CaCN2 in R-3m was studied in PBE (remark: without LO-TO splitting), where its highest Γ-point phonon frequency equals 2050 cm-1. Measurements on it find a highest zone-centre phonon of 2031 cm⁻¹ (powder, IR absorption).
H₂NNa in I-4, #82 (at 2 GPa) was studied in optB88-vdW (remark: doubtful), where its mh* (harmonic average over directions) equals 4.677 mₑ.
Within mBJ, Pb2P2S7 in C2 (+0.5% uniaxial strain along [001]) (remark: doubtful) is found to have an electron band mass of 0.75 mₑ.
Within SevenNet-l3i5 (machine-learned potential), LaInSb in I41md is found to have an atomic volume of 32 Å3/atom.
Within PET-OMAD-S (machine-learned potential), C₂SiTi in P3m1, #156 (P3m1 order with 38% unlike pairs) is found to have an atomic volume of 12 Å3/atom.
the strontium titanium tantalum oxide Sr₂TiTaO₆ in P4/mmm, #123 (+1.5% biaxial strain in the (001) plane, other dimensions held) was studied in PBEsol, where its theoretical energy band gap equals 0.0 eV.
PbSnS2 in R-3m was studied in r2SCAN, where its atomic volume equals 26 Å3/atom.
Within SevenNet-l3i5 (machine-learned potential), intermetallic Ru₂Cu in P4/mmm, #123 is found to have a formation energy per atom of 0.9 eV/atom.